DFT results

At the PET-OMat-S (machine-learned potential) level, CaMgSb (space group I4/mmm) shows an elastic constant C44 of 24.00 GPa, a Poisson's ratio (Hill average) of 0.223, a longitudinal speed of sound in a polycrystal of 4.579 km/s, a transverse speed of sound in a polycrystal of 2.736 km/s and an elastic Debye temperature of 300.6 K.
At the r2SCAN level, Au$_2$AgSn (space group #123) shows a formation energy of -0.04 eV per atom.
At the HSEsol+SOC level, CdZn4S4Te (space group R3m) shows a computed smallest direct gap of 0.668 eV.
According to r2SCAN, Ba$_2$Al$_6$BiSb (space group #38) has a lowest optical phonon at the zone centre (negative if imaginary) of 34.81 cm⁻¹.
At the PBEsol level, Pd$_3$In (space group #25) shows a lowest optical phonon at the zone centre (negative if imaginary) of 62.41 cm⁻¹, an electron-phonon coupling constant λ of 0.208 and an electrons' mean free path at 300 K of 12.74 nm.
At the PBEsol level, CoCu$_5$ (space group #65) shows a magnetic moment of 0.20 μB per atom.
According to r2SCAN, ScGa$_2$AlN$_4$ (space group #156) (-4.5% biaxial (0001) strain at constant perpendicular cell length) has a computed band gap of 2.90 eV.
According to PBEsol, Cs2TaOBrF4 (space group I4mm) (remark: without LO-TO splitting) has a highest zone-center phonon of 894 cm⁻¹.
According to PBEsol+DMFT, VW (space group #227) has a largest lasting moment of a d shell in the paramagnet of 0.209 μB, a largest instantaneous moment of a d shell of 1.849 μB and a mass enhancement of the quasiparticles of 1.206.
At the r2SCAN level, MgHfIrAl (space group #216) shows a formation energy of -0.73 eV per atom.
At the rVV10 level, Zr3S4Te2 (space group P-3m1) shows a volume of 25.8 Å³ per atom.
According to PBEsol, W$_8$Hg (space group #139) has a lowest optical phonon at the zone centre (negative if imaginary) of 63.31 cm⁻¹.
At the PBEsol level, HgZn$_7$S$_6$Se$_2$ (space group #156) shows a formation energy of -0.69 eV per atom.
At the r2SCAN level, InAl$_5$N$_4$As$_2$ (space group #146) ((0001) plane strained biaxially by +0.8%) shows a volume of 16.0 Å³ per atom.
According to HSE12+SOC, BaSrAgZn (space group #160) has a computed band gap of 0.00 eV.
According to rVV10, SnSH2 (space group Cm) has a volume of 21.5 Å³ per atom.
According to HSE06, BeCd$_2$S$_3$ (space group #119) has a computed band gap of 2.72 eV.
According to WC, Ba2Ag2SeTeF2 (space group P4mm) has a computed smallest direct gap of 1.165 eV.
According to LDA, BaAu$_2$O$_2$ (space group #141) has an electron effective mass of 0.30 electron masses.
At the PBEsol level, ScPtNiGa (space group #187) (remark: without LO-TO splitting) shows a highest zone-center phonon of 262 cm⁻¹.
At the HSE06 level, zinc blende strontium monotelluride shows a computed band gap of 3.56 eV. In experiments on SrTe (Fm-3m), the smallest direct gap is 3.6 eV (optical spectroscopy).
At the BLYP level, AgLaPt (space group #129) (remark: doubtful: it includes the strain energy of another functional's geometry) shows a formation energy of -0.87 eV per atom.
At the SCAN+rVV10 level, SiS$_2$ (silicon(IV) sulfide) (space group #33) ((001) plane strained biaxially by +1.5%) shows a volume of 22.0 Å³ per atom. When unstrained SiS2 (I-42d) is measured, the volume is 21.34 Å³/atom (diffraction).
According to r2SCAN, MgTe$_2$ (magnesium ditelluride) (space group #140) has a volume of 27.8 Å³ per atom. Measurements on MgTe2 (Pa-3) find a volume of 28.89 Å³/atom (diffraction).
According to MACE-MPA-0 (machine-learned potential), HfV$_3$CN$_2$ (space group #44) has a shear modulus (Hill average) of 89.11 GPa, a Young's modulus (Hill average) of 234.4 GPa, a Poisson's ratio (Hill average) of 0.315, a longitudinal speed of sound in a polycrystal of 6.365 km/s, a transverse speed of sound in a polycrystal of 3.306 km/s and an elastic Debye temperature of 498.3 K.
At the AM05 level, SrCa2PbTeSe3 (space group Pm) shows a volume of 29.1 Å³ per atom.
According to HSE06, Ba$_2$OsBiO$_6$ (space group #148) (+1.5% uniaxial deformation along [1-100]) (remark: not the ground state) has a lattice constant c of 14.56 Å, a density of 8.344 g/cm³, a mean distance to the nearest neighbour of 2.160 Å, a shortest distance from Ba to its first shell of neighbours of 2.760 Å, a longest distance from Ba to its first shell of neighbours of 3.140 Å and a mean transverse strain of -0.561 %.
At the HSE12s level, Si$_6$Sn$_2$CGe$_3$ (space group #42) shows a volume of 21.5 Å³ per atom.
At the PBEsol level, BiGaO3 (space group Pcca) (-0.75% biaxial strain in the (010) plane) shows a volume of 13.7 Å³ per atom.
At the SevenNet-l3i5 (machine-learned potential) level, Sc$_2$HfGa (space group #123) shows a shear modulus (Hill average) of 21.64 GPa, a Young's modulus (Hill average) of 57.19 GPa, an elastic constant C11 of 95.86 GPa, an elastic constant C12 of 38.50 GPa, an elastic constant C13 of 40.06 GPa and an elastic constant C33 of 62.42 GPa.
At the PBEsol level, SrCO$_3$ (strontium carbonate) (space group #160) ((11-20) plane strained biaxially by -2.25%) shows a volume of 12.2 Å³ per atom. In the lab, unstrained SrCO3 (Pnma) shows a volume of 12.95 Å³/atom (diffraction).
According to HSE06, ScTa$_3$Nb$_4$ (space group #123) has a computed band gap of 0.00 eV.